## Pd<sub>6</sub>WMg in P4/mmm
r2SCAN meta-GGA results
unit-cell parameter a: 3.907 Å
c-axis length: 7.856 Å

## MgCa<sub>2</sub>S<sub>3</sub> in P-3m1, substitutional Cl on the S site (next to 6 Ca), 1 in 12
r2SCAN meta-GGA results
unit-cell parameter a: 3.902 Å
c-axis length: 9.590 Å
⟨d⟩ from the doped site to its 6 NNs: 2.880 Å
relative change in volume per atom: -0.550 %

## Al<sub>2</sub>In<sub>4</sub>P<sub>3</sub>As<sub>3</sub> in R3
r2SCAN meta-GGA results
unit-cell parameter a: 7.141 Å
c-axis length: 20.44 Å

## MoW<sub>2</sub>NbS<sub>8</sub> in Imm2, substitutional Ga on the W site, 1 in 4
r2SCAN+D3(BJ) results
unit-cell parameter a: 3.260 Å
unit cell dimension b: 24.27 Å
c-axis length: 5.648 Å
⟨d⟩ from the doped site to its 6 NNs: 2.458 Å
relative change in volume per atom: 2.332 %

## stannite ZnCu<sub>2</sub>GeS<sub>4</sub>, substitutional Mo on the Cu site, 1 in 10
r2SCAN meta-GGA results
unit-cell parameter a: 5.313 Å
c-axis length: 10.71 Å
⟨d⟩ from the doped site to its 4 NNs: 2.299 Å
relative change in volume per atom: 2.075 %

## Ni<sub>6</sub>Pt<sub>5</sub>V in Immm
r2SCAN meta-GGA results
unit-cell parameter a: 3.758 Å
unit cell dimension b: 7.136 Å
c-axis length: 11.37 Å

## Sn<sub>2</sub>Zn<sub>2</sub>P<sub>3</sub>Sb in C2, substitutional Se on the Sb site, 1 in 4
r2SCAN meta-GGA results
unit-cell parameter a: 12.97 Å
unit cell dimension b: 5.807 Å
c-axis length: 5.818 Å
⟨d⟩ from the doped site to its 4 NNs: 2.654 Å
relative change in volume per atom: -0.378 %

## isoferroplatinum (Pt<sub>3</sub>Fe)
r2SCAN meta-GGA results
remark: not the ground state
unit-cell parameter a: 3.890 Å
measured: a = 3.866 Å (X-ray powder diffraction)

## anticotunnite Mg<sub>2</sub>Si, substitutional Al on the Si site, 1 in 16
r2SCAN meta-GGA results
unit-cell parameter a: 7.015 Å
unit cell dimension b: 4.192 Å
c-axis length: 8.031 Å
⟨d⟩ from the doped site to its 9 NNs: 2.876 Å
relative change in volume per atom: 0.682 %

## Ni<sub>2</sub>Pd in Immm
DFT (PBEsol) results
unit-cell parameter a: 2.609 Å
unit cell dimension b: 3.518 Å
c-axis length: 7.776 Å

## In2GaAlO6 in P1
r2SCAN meta-GGA results
unit-cell parameter a: 3.123 Å
unit cell dimension b: 6.266 Å
c-axis length: 6.406 Å
density: 6.018 g/cm3
average nearest-neighbor distance ⟨d<sub>NN</sub>⟩: 1.936 Å
mean nearest-neighbour (NN) distance of aluminum for a coordination number of 6: 1.961 Å

## AlB2 in P6/mmm
r2SCAN meta-GGA results
unit-cell parameter a: 2.993 Å
c-axis length: 3.268 Å
measured: a = 3.005, c = 3.245 Å

## Ge2Si3C3 in Amm2
DFT (PBEsol) results
unit-cell parameter a: 3.255 Å
unit cell dimension b: 6.828 Å
c-axis length: 9.561 Å

## A15 IrNb<sub>3</sub>
r2SCAN meta-GGA results
unit-cell parameter a: 5.147 Å
measured: a = 5.135 Å (experimental value quoted from ICSD 640833)

## Ga<sub>2</sub>In<sub>3</sub>As<sub>2</sub>Sb<sub>3</sub> in R3m
r2SCAN meta-GGA results
unit-cell parameter a: 4.392 Å
c-axis length: 53.84 Å

## ZnCu<sub>3</sub> in I4/mmm, substitutional Cd on the Zn site, 1 in 9
r2SCAN meta-GGA results
unit-cell parameter a: 3.653 Å
c-axis length: 7.250 Å
⟨d⟩ from the doped site to its 12 NNs: 2.640 Å
relative change in volume per atom: 1.550 %

## Hf4Co7Ge6 in Im-3m, As substituting for Co (6-fold site), 1 in 14
r2SCAN meta-GGA results
unit-cell parameter a: 7.924 Å
⟨d⟩ from the doped site to its 6 NNs: 2.625 Å
relative change in volume per atom: 5.668 %

## AgCuCdSnSe4 in I-4, S substituting for Se, 1 in 20
r2SCAN meta-GGA results
unit-cell parameter a: 5.847 Å
c-axis length: 12.18 Å
⟨d⟩ from the doped site to its 4 NNs: 2.460 Å
relative change in volume per atom: -0.731 %

## Co<sub>6</sub>Ru in R-3m, substitutional Fe on the Co site (site 3 of 3), 4.17% Fe
DFT (PBEsol) results
unit-cell parameter a: 2.508 Å
c-axis length: 42.27 Å
⟨d⟩ from the doped site to its 12 NNs: 2.490 Å
relative change in volume per atom: 0.259 %

## VZr<sub>2</sub>S<sub>4</sub>Te<sub>2</sub>, substitutional P on the Te site (next to 2 V and 1 Zr) in a sheet, 1 in 6
r2SCAN meta-GGA results
unit-cell parameter a: 3.635 Å
unit cell dimension b: 19.05 Å
separation of the outermost nuclei along the surface normal: 3.853 Å
⟨d⟩ from the doped site to its 3 NNs: 2.410 Å
ΔA<sub>atom</sub>/A<sub>atom</sub>: -0.440 %

## SnCu<sub>4</sub>Ag in F-43m, substitutional Pb on the Sn site, 1 in 4
r2SCAN meta-GGA results
unit-cell parameter a: 7.006 Å
⟨d⟩ from the doped site to its 16 NNs: 2.966 Å
relative change in volume per atom: 1.259 %

## UAsS in P4/nmm
DFT (PBEsol) results
unit-cell parameter a: 3.801 Å
c-axis length: 7.925 Å
density: 10.01 g/cm3
average nearest-neighbor distance ⟨d<sub>NN</sub>⟩: 2.723 Å
minimum interatomic distance: 2.688 Å
measured: a = 3.88, c = 8.16 Å (X-ray diffraction), density 9.326 g/cm³ (PbFCl type, X-ray diffraction)

## Cu<sub>2</sub>Ca<sub>3</sub>O<sub>4</sub>Cl<sub>2</sub> in I4/mmm
r2SCAN meta-GGA results
unit-cell parameter a: 3.847 Å
c-axis length: 21.43 Å
measured: a = 3.861, c = 21.349 Å (powder X-ray diffraction)

## HfCaSiO<sub>5</sub> in C2/c, substitutional B on the Si site, 1 in 4
HSE06 hybrid DFT results
unit-cell parameter a: 6.641 Å
unit cell dimension b: 8.789 Å
c-axis length: 7.470 Å
⟨d⟩ from the doped site to its 4 NNs: 1.505 Å
relative change in volume per atom: -2.141 %